Computed values

rhombohedral In3BiO6 in #146, +2% (0001) biaxial strain by PBEsol => V/N 14 Å^3/atom
rhombohedral Al2PSb in #160, shear strain of +3.6% between the [1-100] and [11-20] directions by SevenNet-l3i5+D3(BJ) (machine-learned potential) => wavenumber of the lowest-lying optical phonon at the Brillouin zone centre (negative if imaginary) 78.18 1/cm
orthorhombic TiRuS4 in #65, at 10 gigapascals by PBE => V/N 17 Å^3/atom
monoclinic Sn2Cu3Ni3 in #6, -1.5% strain applied along the [001] axis by MACE-MPA-0 (machine-learned potential) => strain energy E_s 1.344 meV per atom, σ (uniaxial, tension positive) -2.203 GPa
hexagonal Ga3Hf5 in #193 by r2SCAN => V/N 19 Å^3/atom; vs experimental value: volume = 19.48 Å³/atom (diffraction)
orthorhombic MnNF in #31, -1% strain applied along the [001] axis by PBEsol => longest F bond length in the first coordination shell 2.179 Å, average lateral strain 0.217 %
hexagonal Re2Hf in #194, +1.5% (0001) biaxial strain by SevenNet-l3i5 (machine-learned potential) => V/N 18 Å^3/atom
monoclinic NiPtIr2Si4 in #6, +2.4% strain applied along the [100] axis by RPBE => near-Fermi-level density of states (DOS, window half-width ≈ 0.2 eV) 0.280 states/eV per atom
tetragonal RuNa4O4 in #87 by PBE => V/N 14 Å^3/atom
monoclinic Bi4CrMo in #5 by revTPSS => magnetic moment per atom 0.0 Bohr magnetons per atom
monoclinic lutetium orthotantalate in #4 by PBE => calculated minimum direct energy gap 3.321 eV
L10 ZnPd, +1% strain applied along the [100] axis by PW91 => near-Fermi-level density of states (DOS, window half-width ≈ 0.2 eV) 0.215 states/eV per atom, average electron speed at the Fermi level 11.11 10⁵ m/s, strain energy E_s 0.505 meV per atom, σ (uniaxial, tension positive) 0.727 GPa
monoclinic nickel hexathiohypodiphosphate in #12, -0.5% (001) biaxial strain by LDA (remark: doubtful: the gap is so narrow that the bands may be inverted) => direction-averaged hole mass m_h (harmonic mean) 0.674 m_0
Sn3VS8, two-dimensional crystal, in-plane strain: +3%, biaxial by PBE (remark: doubtful: the cells may be in different spin or electronic states, so their differences needn't come from the stated change) => magnetic moment per atom 0.1 Bohr magnetons per atom
orthorhombic Pt2GeSi in #31, -1% (010) biaxial strain by PBE => unit-cell edge length a 3.616 Å, lattice parameter b 5.867 Å, lattice constant c 6.032 Å, crystal density 12.74 g/cm3, mean nearest-neighbour (NN) spacing 2.488 Å, smallest first-neighbour distance of germanium 2.531 Å
SnSSe, two-dimensional crystal by HSE06 => calculated band gap 1.7 eV